1. trigonal potassium tellurate(IV) in P321, #150: r²SCAN cell volume per atom 20.2 Å3/atom [measured: K2TeO3 (P-3): volume = 20.11 Å³/atom (diffraction)]
2. orthorhombic Hg3SSeTe in Imm2, #44: r²SCAN cell volume per atom 30.2 Å3/atom
3. hexagonal MoNi3 in P6_3/mmc, #194: r2SCAN+rVV10 cell volume per atom 11.5 Å3/atom [measured: MoNi3 (Pmmn): volume = 11.90 Å³/atom (diffraction)]
4. NaBiHf2O6 in Imm2, +2% uniaxial strain along [001]: vdW-DF3-opt1 cell volume per atom 13.2 Å3/atom
5. trigonal potassium hexafluoropalladate(IV) in P-3m1, #164: r2SCAN+D3(BJ) cell volume per atom 14.2 Å3/atom [measured: volume = 14.68 Å³/atom (diffraction)]
6. cubic Sc3Al in Pm-3m, #221: r²SCAN cell volume per atom 21.7 Å3/atom
7. half-Heusler LiAlGe: r²SCAN cell volume per atom 17.6 Å3/atom [measured: volume = 17.81 Å³/atom (293 K, diffraction)]
8. CaMg2Ag2 in I4/mmm: vdW-DF2 cell volume per atom 24.6 Å3/atom
9. rhombohedral Sr3VPO8 in R3m, #160: r²SCAN cell volume per atom 13.4 Å3/atom
10. monoclinic Sr3CaAg8 in Cm, #8: DFT-LDA cell volume per atom 22.9 Å3/atom
11. hexagonal TaNbC2 in P-6, #174: GGA-PBEsol cell volume per atom 11.9 Å3/atom
12. tetragonal NbSn2 in I4/mcm, #140: r²SCAN cell volume per atom 22.5 Å3/atom [measured: NbSn2 (Fddd): volume = 22.12 Å³/atom (diffraction)]
13. orthorhombic Al3GaPAsSb2 in Amm2, #38: TM cell volume per atom 24.9 Å3/atom
14. hexagonal Be5Hf in P6/mmm, #191: SevenNet-l3i5 (machine-learned potential) cell volume per atom 10.1 Å3/atom
15. B2NP in R3m, +1.5% biaxial strain in the (10-10) plane: HSE cell volume per atom 8.9 Å3/atom
16. monoclinic Zn2Ge2Bi3As in C2, #5: PET-OMAD-S (machine-learned potential) cell volume per atom 28.7 Å3/atom
17. tetragonal FeBi2 in I4/mcm, #140: PET-OMat-S (machine-learned potential) cell volume per atom 23.7 Å3/atom
18. zinc-blende gallium mononitride in F-43m, #216: BEEF-vdW cell volume per atom 11.9 Å3/atom [measured: GaN (P63mc): volume = 11.52 Å³/atom (diffraction)]
19. SrCd2SnSi in I4mm: SCAN+rVV10 cell volume per atom 24.8 Å3/atom
20. hexagonal Rb2Zn2PAs in P-6m2, #187: r²SCAN cell volume per atom 27.2 Å3/atom
21. Ba2HfPdO6 in Fm-3m: rSCAN cell volume per atom 13.5 Å3/atom
22. monoclinic FrBrCl in C2/m, #12: GGA-PBEsol cell volume per atom 41.8 Å3/atom
23. Li4TiS4 in I-42m: PBEsol+SOC cell volume per atom 20.0 Å3/atom
24. InTaO4 in F-43m: SevenNet-0 (machine-learned potential) cell volume per atom 30.4 Å3/atom [measured: InTaO4 (P2/c): volume = 11.98 Å³/atom (diffraction)]